First-principles data

r²SCAN run on As2 Cr1 Mn1 [P3̄m1] finished: mean atomic volume = 17.4 Å³ per atom
r²SCAN run on Cl9 K3 W2 [R32] finished: mean atomic volume = 31.7 Å³ per atom; vs experimental value: Cl9 K3 W2 (P63/m): volume = 25.86 Å³/atom (diffraction)
r²SCANh run on Cu1 Li1 Mg1 S2 [P2/m] finished: mean atomic volume = 15.6 Å³ per atom
r²SCAN run on Na3PO4 [I-42m] finished: mean atomic volume = 13.5 Å³ per atom
r²SCAN run on low carnegieite (NaAlSiO₄) finished: mean atomic volume = 13.1 Å³ per atom; vs experimental value: volume = 13.26 Å³/atom (diffraction)
r²SCAN run on Bi2 O2 Se3 Sr2 [C2/m] finished: mean atomic volume = 24.8 Å³ per atom; vs experimental value: Bi2 O2 Se3 Sr2 (P21/c): volume = 24.33 Å³/atom (295 K, diffraction)
r²SCAN run on Ag1 Ca1 Pb1 [P6̄m2] finished: mean atomic volume = 25.7 Å³ per atom
r²SCAN+rVV10 run on CmWO3N [Cc] finished: mean atomic volume = 13.3 Å³ per atom
PBE run on Be8 Li1 Rh1 [P6̄m2] finished: mean atomic volume = 9.1 Å³ per atom
r²SCANh run on Ag1 H6 La1 Sr1 [I4mm] finished: mean atomic volume = 12.0 Å³ per atom
r²SCAN+rVV10 run on α-CoI₂ finished: mean atomic volume = 30.6 Å³ per atom
r²SCAN+rVV10 run on Bi2 Ni1 Ti4 [I4/mcm] finished: mean atomic volume = 19.1 Å³ per atom
r²SCAN+rVV10 run on Hg1 Pt2 Se3 [P3̄m1] finished: mean atomic volume = 21.0 Å³ per atom; vs experimental value: Hg1 Pt2 Se3 (C2/m): volume = 23.82 Å³/atom (diffraction)
r²SCAN+rVV10 run on Ba1 N1 O2 Ru1 [Cmcm] finished: mean atomic volume = 14.4 Å³ per atom
r²SCAN+rVV10 run on Nb1 O1 Te1 [P4/nmm] finished: mean atomic volume = 18.7 Å³ per atom
PBE run on 2H-AuAlO2 [P63/mmc] finished: mean atomic volume = 11.5 Å³ per atom
r²SCAN run on Fe1 K1 Mn1 Se3 [C222₁] finished: mean atomic volume = 27.1 Å³ per atom
PBE run on Al1 Na1 Sn2 [P2₁2₁2₁] finished: mean atomic volume = 28.1 Å³ per atom
r²SCAN+U run on Rb3VF5 [P4/mmm] finished: mean atomic volume = 18.6 Å³ per atom
r²SCAN run on Hf3NiPd2Al3 [P-62m] finished: mean atomic volume = 16.7 Å³ per atom
r²SCAN+U run on Be1 F4 Ti1 [I4₁/a] finished: mean atomic volume = 9.9 Å³ per atom
r²SCAN+rVV10 run on Fe1 Nb2 S4 [Pc] finished: mean atomic volume = 17.1 Å³ per atom
r²SCAN+rVV10 run on PaO2I [Cmcm] finished: mean atomic volume = 23.6 Å³ per atom
r²SCAN run on Cl6 Rb2 Sb1 Tl1 [Fm3̄m] finished: mean atomic volume = 35.7 Å³ per atom
HSEsol run on Al1 Na1 S2 [Pmc2₁] finished: mean atomic volume = 22.7 Å³ per atom
r²SCAN run on Fe1 Na3 O8 V2 [P3̄] finished: mean atomic volume = 12.5 Å³ per atom
r²SCAN run on Nb2 Si1 Zn1 [I4/mcm] finished: mean atomic volume = 15.8 Å³ per atom
r²SCAN run on Ba3 O9 Tc2 Ti1 [Amm2] finished: mean atomic volume = 13.1 Å³ per atom
r²SCAN+U run on Cs2 F6 Na1 Ni1 [C2/m] finished: mean atomic volume = 16.7 Å³ per atom
r²SCAN+D4 run on H2 O1 Si1 [I4̄] finished: mean atomic volume = 12.1 Å³ per atom
r²SCAN+D4 run on Br4 Se1 [I4̄3m] finished: mean atomic volume = 31.9 Å³ per atom; vs experimental value: Br4 Se1 (P31c): volume = 34.18 Å³/atom (diffraction)
r²SCAN run on BaMn2N2 [P-3m1] finished: mean atomic volume = 14.8 Å³ per atom